Simulation summary

Ti2SiGe (P2/m, monoclinic) by DFT-HSE06 (remark: doubtful) → mean Fermi velocity 4.448 10⁵ m/s
MnTe2 (P63/mmc) by DFT (LDA) (remark: not the ground state) → volume 24.5 Å³ per atom; vs experiment: MnTe2 (Pa-3): volume = 27.89 Å³/atom (diffraction)
Cu6S2Se (I4/mmm) by DFT (LDA) (remark: without LO-TO splitting) → highest zone-center phonon 310 cm⁻¹
Ba2Mg2SeS3 (Pmm2), +1% uniaxial strain along [001] by DFT-PBEsol (remark: without LO-TO splitting) → highest zone-center phonon 346 cm⁻¹
CdInPSe (R3m), -1.5% uniaxial strain along [0001] by DFT-PBEsol → energy relative to the unstrained cell 1.614 meV/atom, uniaxial stress, positive in tension -1.249 GPa
Mg4Sn3GeSb8 (P1, triclinic) by PET-OMAD-S (machine-learned potential) → formation energy -0.08 eV per atom
Sc2Fe3Ir (R-3m, rhombohedral) by WC → magnetic moment 0.77 μB per atom
TiAg3 (P6_3/mmc, hexagonal), under biaxial strain of +2% in the (0001) plane, other dimensions fixed by MACE-MPA-0 (machine-learned potential) → energy relative to the unstrained cell 7.840 meV/atom, mean in-plane stress, positive in tension 3.352 GPa
Ti2Pt2S3Se5 (Pm, monoclinic), ε_[001] = +2.25%, uniaxial by r2SCAN+D3(BJ) (remark: without LO-TO splitting) → highest zone-center phonon 343 cm⁻¹
HfZrN2 (P-3m1, trigonal) by HISS → density of states within about 0.2 eV of the Fermi level 0.213 states/eV per atom
CaMg5Bi4 (P-3m1, trigonal) by rSCAN → computed smallest direct gap 0.567 eV
PdNiSi4 (R-3m, rhombohedral) by DFT-PBEsol → formation energy -0.35 eV per atom